Within PET-OMat-S+D3(BJ) (machine-learned potential), C11H8BrN3O (P-1, #2) is found to have a volume of 10.6 A^3/atom. When C11H8BrN3O (P-1) is measured, the volume is 10.80 Å³/atom (173 K, diffraction). Sc4PtInAlGa (R3m, #160) was studied in r2SCAN, where its ρ_calc equals 6.180 g/cc, its mean nearest-neighbour (NN) spacing equals 2.800 Å, its length of lattice vector a equals 4.774 Å, its unit cell dimension c equals 23.95 Å and its In-site bond length averaged over the 14 nearest neighbours equals 3.170 Å. Within r2SCAN, ordered Cd0.4Mg0.6S0.6Se0.4 (Imm2, #44) is found to have a ρ_calc of 3.662 g/cc, a mean nearest-neighbour (NN) spacing of 2.499 Å, a length of lattice vector a of 4.143 Å, a lattice constant b of 4.158 Å, a unit cell dimension c of 29.06 Å and a Mg-site bond length averaged over the 4 nearest neighbours of 2.493 Å. ordered AlTa0.5Nb0.5O4 (P-1, #2) was studied in r2SCAN (remark: doubtful), where its orientationally averaged effective hole mass (harmonic average) equals 1.677 m0. Within PBEsol, ordered Ge0.125Si0.875 (P-4m2, #115) is found to have a volume of 20.4 A^3/atom. Within r2SCAN+SOC, Hf4Zr4Mo3WIr4 (P-43m) is found to have a volume of 17.7 A^3/atom. Within r2SCAN, Co2NiGa (P4/mmm, #123) (↑↓↑↓ spin order) is found to have a density of states within about 0.4 eV of the Fermi energy of 1.027 states/eV per atom, a largest local magnetic moment (spin contribution) of 1.579 μB and an energy referenced to the solution from a parallel initial spin alignment of 207.2 meV per Co atom. Fe6BSi2 (P-62m, #189) was studied in PBEsol, where its polycrystalline transverse sound velocity equals 3.720 km s⁻¹ and its elastic Debye temperature θD equals 567.2 K. Within PBEsol, KIn3As2Se2 (P-4m2, #115) is found to have a lowest zone-center optical phonon frequency (negative if imaginary) of 25.17 cm^-1. ordered Ba0.5Sr0.5IrRh2In4 (P2/m, #10) was studied in PET-OMat-S (machine-learned potential), where its volume equals 22.6 A^3/atom. Within PBEsol, MnFePb2 (P4/mmm, #123) is found to have a ρ_calc of 11.23 g/cc, a mean nearest-neighbour (NN) spacing of 2.942 Å, a length of lattice vector a of 4.605 Å, a unit cell dimension c of 3.663 Å and a Pb-site bond length averaged over the 8 nearest neighbours of 2.942 Å. Within LDA, FeNi2B (Pnma, #62) (+1.5% biaxial strain parallel to (001)) is found to have a net magnetization of 0.66 μB/atom. Within r2SCAN, LaInBi2 (P6/mmm, #191) is found to have a ρ_calc of 8.610 g/cc, a mean nearest-neighbour (NN) spacing of 3.121 Å, a length of lattice vector a of 14.18 Å, a unit cell dimension c of 4.467 Å and an In-site bond length averaged over the 2 nearest neighbours of 2.739 Å. CaAlF5 (Immm, #71) was studied in r2SCAN, where its volume equals 13.4 A^3/atom. Experimentally, CaAlF5 (C2/c) has a volume of 13.09 Å³/atom (diffraction). Heusler MnCo2Ge (+1% biaxial strain parallel to (111)) was studied in HISS, where its density of states within about 0.2 eV of the Fermi energy equals 0.348 states/eV per atom, its spin polarisation of the electronic states near the Fermi level equals -48.27 % and its largest local magnetic moment (spin contribution) equals 4.231 μB. When unstrained MnCo2Ge (Fm-3m) is measured, the ordered moment is 3.61 μB (for Mn, spin moment, neutron scattering). Within OFR2, PbSi7C3Ge5 (R3m, #160) is found to have a computed energy band gap of 0.00 eV.